Formula, Space group, Case, measured, Functional, Atomic volume [Å³ per atom]
Ti2CoPt2Si4, P-3m1, -, -, MACE-MPA-0 (machine-learned potential), 16.0
NaCl-type indium monotelluride, -, uniaxial strain ε = -1.2% along [111], unstrained InTe (Fm-3m): volume 29.22 Å³/atom (diffraction), DFT-r2SCAN, 30.1
ruthenium diselenide, P42/mnm, -, RuSe2 (Pa-3): volume 17.42 Å³/atom (diffraction), CHGNet 0.3.0 (machine-learned potential), 20.6
Co3NiGe3Si, R3, -2.4% (10-10) biaxial strain, -, HSE12s, 11.1